formula  space group  system  theory  remark  result  experimental value
MgGeO3  P4mm  at 0.5 GPa  PET-OMat-S+D3(BJ) (machine-learned potential)  -  volume 11.5 Å³/atom  MgGeO3 (C2/c) at ambient pressure: volume 10.88 Å³/atom (293 K, diffraction)
CdLa2P2Te  P-6m2  -  optB88-vdW  -  theoretical band gap 1.10 eV  -
WSeS (tungsten sulfide selenide)  P-6m2, hexagonal  -  GFN1-xTB (tight binding)  -  theoretical band gap 0.96 eV  WSeS (P3m1): optical gap 1.89 eV (film, 1 layer, 4 K, reflectance contrast and photoluminescence)
cubic zinc telluride  -  biaxial ε∥ = -0.8%, (001) plane  DFT-HSE06  -  theoretical smallest direct gap 1.988 eV  unstrained ZnTe (cubic, F-43m): band gap 2.26 eV (300 K)
Hf3Nb3Al2C4  P3m1  at 8 GPa  DFT-r2SCAN  -  lattice constant a 3.175 Å; lattice constant c 18.87 Å; density 9.235 g/cm³; mean distance to the nearest neighbour 2.306 Å; shortest distance from Al to its first shell of neighbours 2.810 Å; longest distance from Al to its first shell of neighbours 3.175 Å  -
Cd3ZnTe2Se2  Cmm2, orthorhombic  under uniaxial strain of -0.75% in the [010] direction  revPBE+D3  -  electron effective mass 0.08 m_e  -
γ-titanium monohydride  P4_2/mmc, tetragonal  biaxial ε∥ = +1.2%, (001) plane  WC  -  volume 9.8 Å³/atom  -
VCo4Ge2  P4_2/mnm, tetragonal  -  DFT-PBE  -  volume 12.8 Å³/atom  -
ScBi2GaO6  R3  -  DFT-PBEsol  -  volume 12.8 Å³/atom  -
InGaS3  Cm, monoclinic  -  DFT (LDA)  -  mean distance from the S site to its first shell of neighbours 2.465 Å  -
MoOsSe2Te2  P2/m, monoclinic  -  MACE-MPA-0 (machine-learned potential)  -  bulk modulus 92 GPa  -
WC-type tungsten mononitride  -  under uniaxial strain of +1.5% in the [11-20] direction  MACE-MPA-0 (machine-learned potential)  without LO-TO splitting  highest zone-center phonon 569 cm-1  -
Li2TaNbO6  C2, monoclinic  -  r2SCAN+rVV10  -  electron effective mass 1.45 m_e  -
Ta3WVC5  Imm2, orthorhombic  -  WC  -  theoretical band gap 0.00 eV  -
TiWRu2  P4/mmm, tetragonal  -  DFT-PBEsol  -  formation energy -0.27 eV/atom  -
hexagonal close-packed columbium  -  -  DFT-PBE  -  density of states within about 0.2 eV of the Fermi level 1.336 states/eV per atom; mean Fermi velocity 5.061 10⁵ m/s  -
Na2AgF4  Cmmm, orthorhombic  -  SevenNet-0 (machine-learned potential)  -  lowest optical phonon at the zone centre (negative if imaginary) -96.41 cm⁻¹  -
MgSn3Zn2O6  P3m1, trigonal  -  r2SCAN+rVV10  doubtful  hole mass (harmonic mean over directions) 1.137 m_e  -
GaAl3As4  Pm, monoclinic  -  DFT-PBE  -  hole mass (harmonic mean over directions) 0.213 m_e  -
V2Se5  Cmmm  -  DFT-PBE  doubtful: it includes the strain energy of another functional's geometry  formation energy -0.28 eV/atom  -
SrTiRu2Si2  P4mm, tetragonal  -  MACE-MPA-0 (machine-learned potential)  -  bulk modulus 70 GPa  -
BiSbTe2  P3m1, trigonal  biaxial ε∥ = +2.4%, (0001) plane  PBE+D3(BJ)  -  strain normal to the (0001) plane -2.608 %  -
Cu2CoSiTe4  I-42m  -  DFT-r2SCAN  not the ground state  density of states within about 0.2 eV of the Fermi level 0.212 states/eV per atom; spin polarisation near the Fermi level -34.66 %; largest spin moment on one atom 2.203 μB  -
MoAg  Cmmm  -1.2% biaxial strain in the (010) plane  WC  -  theoretical band gap 0.00 eV  -